compound	symmetry	system	theory	remark	result	experiment
Pb2HfZrO6	R3m	neutral H interstitial, 30-atom cell	HSE06@PBE	doubtful	calculated max. energy gap near EF 1.046 eV	-
AlIn₃P₂AsSb	Pm, no. 6	-	r2SCAN meta-GGA	-	density 4.813 g cm⁻³; nearest-neighbor distance averaged over all atoms 2.539 angstrom; lattice parameter a 7.340 angstrom; lattice parameter b 4.238 angstrom; unit-cell parameter c 7.403 angstrom; β (conventional cell) 109.3 degrees	-
Ni₆PGa₂	P6̄2m, no. 189	-	PET-OMat-S (machine-learned potential)	-	Voigt–Reuss–Hill shear modulus 57.06 GPa; Young's modulus (Voigt–Reuss–Hill average) 153.7 GPa; elastic constant C11 252.9 GPa; elastic constant C12 125.8 GPa; elastic constant C13 151.1 GPa; elastic constant C33 171.0 GPa	-
scrutinyite-type SnO₂	-	(001) surface plane, 7.9-Å-thick slab	DFT (PBE)	-	calculated min. direct gap 0.602 eV	SnO2 (Pbcn): band gap 3.74 eV (film, optical transmission)
TaWCo6	P-6m2	Pt substituting for Co (site 1 of 2), 16.7% Pt	vdW-DF2	-	electronic DOS in a window of about ±0.4 eV centered on the Fermi energy 0.750 states/eV per atom; spin polarization near EF -12.89 %; net magnetic moment of the simulation cell (spin only) 1.845 μB; maximum site-projected spin moment 0.509 μB	-
In₂AsSb	P4̄m2, no. 115	-	DFT (PBE)	-	lattice parameter a 4.539 angstrom; unit-cell parameter c 6.410 angstrom	-
NiCdSn₂	-	slab model of the (101̄0) surface, about 7 Å thick, orientation given in the ordered crystal's axes, with germanium in place of the outermost tin	DFT (PBEsol)	-	work function φ 4.3 eV	-
InGa₅P₃As₃	Cm, no. 8	-	DFT (PBEsol)	-	mean interatomic distance between indium and its 4 nearest neighbouring atoms 2.527 angstrom; mean interatomic distance between gallium and its 4 nearest neighbouring atoms 2.417 angstrom	-
ZrTiSn₂	Pmn2₁, no. 31	-	DFT-LDA	-	electronic DOS in a window of about ±0.4 eV centered on the Fermi energy 0.555 states/eV per atom	-
Y₃TiO₆	P6̄2m, no. 189	phosphorus-for-oxygen substitution (next to 2 Ti), doped with 16.7% phosphorus	r2SCAN+rVV10	-	electronic DOS in a window of about ±0.4 eV centered on the Fermi energy 0.001 states/eV per atom; net magnetic moment of the simulation cell (spin only) 0.000 μB; maximum site-projected spin moment 0.000 μB	-
NiZnAl4	I422	Mn substituting for Ni, 1 in 4	DFT-LDA	-	electronic DOS in a window of about ±0.4 eV centered on the Fermi energy 0.437 states/eV per atom; net magnetic moment of the simulation cell (spin only) 0.000 μB; maximum site-projected spin moment 0.000 μB; spin polarization near EF -8.66 %	-
Fe4Ni3	C2/m	-	DFT (PBE)	-	formation energy per atom 0.0 eV per atom	-